Formula	Symmetry	Case	measured	Method	Remark	Calculated band gap [eV]
Li2MnN2	P-3m1	uniaxial strain ε = +1.5% along [1-100]	-	hybrid DFT (HSE06)	-	1.8
Hf2SiN4	I-42d	-	-	HSE06@PBE	-	2.7
IrRhPt6	P-6m2	-1.2% equibiaxial strain in (0001)	-	DFT (r2SCAN)	-	0.0
scheelite-type yttrium orthovanadate	-	-	YVO4 (I41/amd): band gap 3.5 eV	B3LYP	-	4.6
Nb3Mo3PtAl	Pmm2	-	-	vdW-DF-C09	-	0.0
NaBiSn2O6	P4mm	-	-	DFT (LDA)	-	1.2
Ga4SiO8	C2/m	under 1.5 GPa	-	rev-vdW-DF2	-	2.6
Tl3AsSe2S	Cm	(001) plane strained biaxially by +2.25%, remaining dimensions unchanged	-	HSE06@PBE	doubtful: the step to a band edge, which was taken from another method's bands, may not hold here	1.0
anhydrite (calcium sulfate)	-	-	-	DFT (r2SCAN)	-	6.9
HfTiO4	P-4m2	-	HfTiO4 (orthorhombic, Pbcn): optical gap 3.42 eV (nanostructure, nanocrystalline sputtered film, allowed indirect transition, optical transmission)	DFT (r2SCAN)	-	2.8
CdCrSi	C2	-	-	DFT (PBE)	doubtful	0.0
CuAlAsBr	I212121	-0.8% biaxial strain in the (001) plane	-	PBE+D3(BJ)	-	1.0
PbSi3C4	R3m	-	-	GFN1-xTB (tight binding)	-	0.0
Sr2Pb2O3S	Fmm2	+1.6% equibiaxial strain in (001)	-	DFT (PBEsol)	-	0.4
Cu3Se2	Cmm2	-2.4% biaxial strain in the (001) plane	-	DFT (r2SCAN)	-	0.0
HfZr3Se8	P-43m	-	-	DFT (PBEsol)	-	0.4
WMoS2Se2	P-6m2	-	WMoS2Se2 (alloy, P63/mmc): optical gap 1.74 eV (nanostructure, UV-Vis absorbance)	DFT (PBE)	-	0.8
AlBAs2	P-3m1	-	-	DFT (PBEsol)	-	0.0
IrIn6Si2O8	Fm-3m	on the lattice of IrIn6Ge2O8	-	SCAN	-	0.0
Sn2Si3C2Ge3	R3m	-	-	DFT (PBE)	-	0.0
AlBN2	P3m1	-	-	GLLB-SC	-	6.5
gamma-indium monoselenide	-	+1.6% strain along [11-20], no Poisson relaxation	unstrained InSe (γ, R3m): band gap 1.25 eV (single crystal, 298 K, PL peak energy, exfoliated multilayer flake about 20 nm thick, photoluminescence)	HSE06+D3(BJ)-ATM	-	0.9
Nb2S3Se	P-6m2	-	-	optB88-vdW	-	0.0
Li2HfCoP2	P-4m2	-	-	SCAN	-	0.0